Task: estimate the r²SCAN+D3(BJ) result for tetragonal CaTiO<sub>3</sub>.
Answer: V/N 11 Å³/atom
When it is measured, the volume is 11.76 Å³/atom (298 K, diffraction).

Task: estimate the SevenNet-l3i5 (machine-learned potential) result for Mg2Co2Si in P4/mbm.
Answer: V/N 14 Å³/atom

Task: estimate the r2SCAN result for W<sub>2</sub>Mo<sub>2</sub>NbCrC<sub>6</sub> in Cm, #8 ((001) in-plane biaxial strain of -2.4%).
Answer: V/N 10 Å³/atom

Q: What does r2SCAN give for CdHgZn2S4 in Ama2?
A: The V/N is 22 Å³/atom.

Task: estimate the PET-MAD-S 1.6 (machine-learned potential) result for BaVAsO<sub>6</sub> in P312, #149.
Answer: V/N 14 Å³/atom

Q: What does PBEsol give for Sn<sub>4</sub>Hg<sub>3</sub>PbSe<sub>2</sub>Te<sub>6</sub> in Pm, #6?
A: The V/N is 29 Å³/atom.

Q: What does PET-MAD-S 1.6 (machine-learned potential) give for alpha-quartz GeO<sub>2</sub> (+0.75% [1-100] uniaxial strain)?
A: The V/N is 14 Å³/atom.
When unstrained GeO2 (P3121) is measured, the volume is 13.54 Å³/atom (298 K, diffraction).

Task: estimate the PBEsol result for SrGaTaO<sub>5</sub> in C2/c, #15.
Answer: V/N 14 Å³/atom

Q: What does PET-MAD-S 1.6 (machine-learned potential) give for Ba<sub>3</sub>LiMg<sub>4</sub> in P4/mmm, #123?
A: The V/N is 36 Å³/atom.

Task: estimate the PET-OMat-S+D3(BJ) (machine-learned potential) result for CClN in Pmmn, #59 (at 1.5 GPa).
Answer: V/N 18 Å³/atom
In experiments on CClN (Pmmn) at ambient pressure, the volume is 21.63 Å³/atom (diffraction).

Q: What does r2SCAN give for Zn7STe6 in R-3m?
A: The V/N is 22 Å³/atom.

Q: What does PBEsol give for Sn<sub>2</sub>SiGe<sub>2</sub> in Cm, #8?
A: The V/N is 27 Å³/atom.

Q: What does HSE06 give for RbTlAg2Te2 in P-3m1?
A: The V/N is 33 Å³/atom.

Q: What does MACE-MPA-0+D3(BJ) (machine-learned potential) give for GaAs<sub>5</sub>Se<sub>6</sub>Te<sub>3</sub> in P3m1, #156 ((0001) in-plane biaxial strain of -3%)?
A: The V/N is 23 Å³/atom.

Task: estimate the r2SCAN result for WPt<sub>5</sub> in P-62m, #189.
Answer: V/N 15 Å³/atom

Q: What does r2SCAN give for Mn<sub>5</sub>V<sub>3</sub> in Cmmm, #65 (remark: doubtful)?
A: The V/N is 14 Å³/atom.

Q: What does PBEsol give for Y<sub>3</sub>CoZn<sub>2</sub> in P4/mmm, #123?
A: The V/N is 20 Å³/atom.

Task: estimate the PET-OMat-S (machine-learned potential) result for CaWMnP2 in I-4m2 (remark: doubtful: it relaxed to a cell whose proportions differ from the given one's by over 8%).
Answer: V/N 18 Å³/atom

Q: What does MACE-MPA-0 (machine-learned potential) give for Ir2Ni in P-3m1 (-0.75% biaxial strain in the (11-20) plane)?
A: The V/N is 13 Å³/atom.

Q: What does r²SCAN+rVV10 give for CoO6WY2 in No. 148 (ferromagnetic)?
A: The V/N is 11 Å³/atom.

Q: What does rev-vdW-DF2 give for CdSe in Cmcm, #63?
A: The V/N is 25 Å³/atom.
Measurements on CdSe (P63mc) find a volume of 28.05 Å³/atom (diffraction).

Q: What does PBEsol give for Ga<sub>4</sub>N<sub>3</sub>P in Cm, #8?
A: The V/N is 13 Å³/atom.

Task: estimate the SevenNet-0 (machine-learned potential) result for BaCaSc4O8 in F-43m.
Answer: V/N 15 Å³/atom

Task: estimate the PET-OMAD-S (machine-learned potential) result for Ga<sub>3</sub>N<sub>2</sub>P in Cmc2<sub>1</sub>, #36.
Answer: V/N 14 Å³/atom

Task: estimate the PBEsol result for HgSnZn2Te4 in C2/m.
Answer: V/N 25 Å³/atom

Q: What does GFN1-xTB (tight binding) give for Ir8Ag in I4/mmm?
A: The V/N is 16 Å³/atom.

Task: estimate the PET-OMAD-S (machine-learned potential) result for Zn2PAs3 in Cmc21.
Answer: V/N 21 Å³/atom

Task: estimate the HSE06 result for Cs2SnCl2At2 in I4/mmm (at 1 GPa).
Answer: V/N 42 Å³/atom

Task: estimate the MACE-MPA-0 (machine-learned potential) result for Cs<sub>2</sub>NaVI<sub>6</sub> in P-3m1, #164.
Answer: V/N 45 Å³/atom

Task: estimate the MS-PBEl result for LaAuAl in P-6m2, #187.
Answer: V/N 24 Å³/atom

Task: estimate the r²SCAN+D3(BJ) result for TiP<sub>2</sub>O<sub>6</sub>F<sub>2</sub> in P-3m1, #164.
Answer: V/N 12 Å³/atom

Q: What does MS-B86bl give for PbSe in Pm-3m (at 2 GPa)?
A: The V/N is 26 Å³/atom.
As measured, PbSe (Fm-3m) at ambient pressure has a volume of 28.45 Å³/atom (120 K, diffraction).